Ni3PdK2O6 (space group C2/m) was studied in PBE+U, where its net magnetization equals 0.17 μB/atom.
PtZrSi (space group F-43m) was studied in PBEsol, where its lowest optical phonon frequency at Γ (imaginary shown as negative) equals 216.9 cm⁻¹.
Within r²SCAN, Ti3Hf3N4O6 (space group Cm) is found to have a shortest bond length from Hf to its first coordination sphere of 2.019 angstrom and a longest Hf bond length in the first coordination shell of 2.207 angstrom.
Within PBE, Sn2ZnMnO6 (space group R3) is found to have a maximum local spin moment of 4.441 μB.
Within MACE-MPA-0 (machine-learned potential), FeSb2 (space group Pnnm) (-2.25% biaxial strain in the (010) plane, other dimensions held) is found to have an elastic strain energy of 15.10 meV atom⁻¹ and a direction-averaged in-plane stress σip (positive for tension) of -5.620 GPa.
hexagonal Na3Sb (space group P63/mmc) (on the lattice of Na3Bi) was studied in PET-OMat-S (machine-learned potential), where its bulk modulus B equals 14 GPa.
Within PET-OMat-S (machine-learned potential), NbW3CrN5 (space group P3m1) (-1.5% biaxial strain in the (0001) plane, other dimensions held) is found to have an elastic strain energy of 10.20 meV atom⁻¹ and a direction-averaged in-plane stress σip (positive for tension) of -11.00 GPa.
As measured, SiO2 (P6222) has a volume of 13.23 Å³/atom (diffraction). Within PBEsol+D3(BJ), SiO2 (space group P6222) is found to have a cell volume per atom of 13.6 Å3/atom.
Experimentally, unstrained Ta2O5 (Amm2) has a band gap of 4.0 eV (powder, diffuse reflectance). Within HSE06@PBE, B-ditantalum pentoxide (ε_biax = +2.25% in the (010) plane, all other strains zero) is found to have a theoretical Eg (direct) of 4.961 eV.
As measured, MgBaGe (P4/nmm) has a volume of 28.42 Å³/atom (diffraction). MgBaGe (space group F-43m) was studied in PBEsol, where its cell volume per atom equals 31.8 Å3/atom.
AsGa3N4 (space group P3m1) was studied in PET-OMat-S+D3(BJ) (machine-learned potential), where its lowest optical phonon frequency at Γ (imaginary shown as negative) equals 35.50 cm⁻¹.
Sn3GeO4 (space group Cm) (under an applied pressure of 8 GPa) was studied in PBEsol, where its electron effective mass equals 0.24 mₑ.
Within HSE06, LuYO3 (space group P3m1) (ε_biax = +3.6% in the (0001) plane, all other strains zero) is found to have a theoretical VBM–CBM gap of 5.33 eV.
Within PBE, HgPtMn4 (space group Pmc2_1) is found to have a cell volume per atom of 15.2 Å3/atom.
orthorhombic nickel monogermanide ((010) biaxial strain, ε = -3%) was studied in PBE, where its DOS within ~0.2 eV of EF equals 0.299 states/eV per atom and its direction-averaged in-plane stress σip (positive for tension) equals -4.523 GPa.
Within MACE-MPA-0 (machine-learned potential), Mg3CdZn2O6 (space group P3m1) (remark: without LO-TO splitting) is found to have a highest phonon wavenumber at q = 0 (without LO–TO splitting) of 561 cm⁻¹.